Calculated properties

## Sc4Co2Sn5 (space group C2/m)
DFT (r2SCAN) results
density of states within about 0.4 eV of the Fermi energy: 0.575 states/eV per atom

## inverse spinel magnesium ferrite (space group #74)
hybrid DFT (HSE06) results
bulk elastic modulus: 187 GPa
observed: MgFe2O4 (spinel, Fd-3m): bulk modulus = 170.5 GPa (300 K, powder XRD equation of state)

## Y2CrMoCSi2 (space group Cm)
PET-OMat-S (machine-learned potential) results
frequency of the lowest Γ-point optical mode (negative values denote imaginary frequencies): 146.3 cm^-1

## europium trichloride (EuCl₃) (space group #176)
hybrid DFT (HSE06) results
highest spin magnetic moment among all atomic sites: 5.956 Bohr magnetons

## tetragonal tungstic oxide (space group #130), +3.6% strain along [100], no Poisson relaxation
B3LYP results
computed lowest direct bandgap: 1.960 eV
observed: unstrained WO3 (P21/c): smallest direct gap = 3.5 eV (direct optical gap, photoelectrochemical)

## CCl₂Lu₂ (space group #166), external pressure of 1 GPa
r2SCAN+D4 results
electron band mass: 0.50 mₑ

## Ba₃SeSi (space group #74)
PBE0 results
volume per atom: 43.3 Å³/atom

## NOTa (space group #12), -1.6% (100) biaxial strain
DFT (r2SCAN) results
volume per atom: 13.3 Å³/atom
observed: unstrained NOTa (C2/m): volume = 13.51 Å³/atom (diffraction)

## C12H4P2Se2 (space group P-1), at 6 GPa
rVV10 results
remark: doubtful: the cell isn't fully relaxed
volume per atom: 11.3 Å³/atom

## CoH₆NaRb₂ (space group #164), +2.4% shear deformation between [0001] and [11̄00]
hybrid DFT (HSE06) results
computed energy band gap: 4.18 eV

## Cd₂Mg₃S₄Se₂Zn (space group #1)
AM05 results
directional harmonic mean hole mass ⟨1/m_h*⟩⁻¹: 0.564 mₑ

## CdPb₃Se₄ (space group #123), uniaxial strain ∥ [110]: -3%
MS-B86bl results
density of states within about 0.2 eV of the Fermi energy: 0.023 states/eV per atom

## HgCdSe2 (space group P3m1)
MACE-MPA-0 (machine-learned potential) results
volume per atom: 30.7 Å³/atom

## Cu4HfZrSe6 (space group Pm), -1.6% uniaxial strain along [010]
PET-OMAD-S+D3(BJ) (machine-learned potential) results
volume per atom: 19.2 Å³/atom

## ordered In₀.₈Al₀.₂P₀.₈As₀.₂ (space group #160), -1% (112̄0) biaxial strain
hybrid DFT (HSE06) results
computed lowest direct bandgap: 1.405 eV
ΔE vs. the undeformed cell: 2.266 meV per atom
avg. in-plane stress (+ = tension): -1.444 GPa

## Hf5MoIr4 (space group P4/mmm)
DFT-PBEsol results
frequency of the lowest Γ-point optical mode (negative values denote imaginary frequencies): 41.87 cm^-1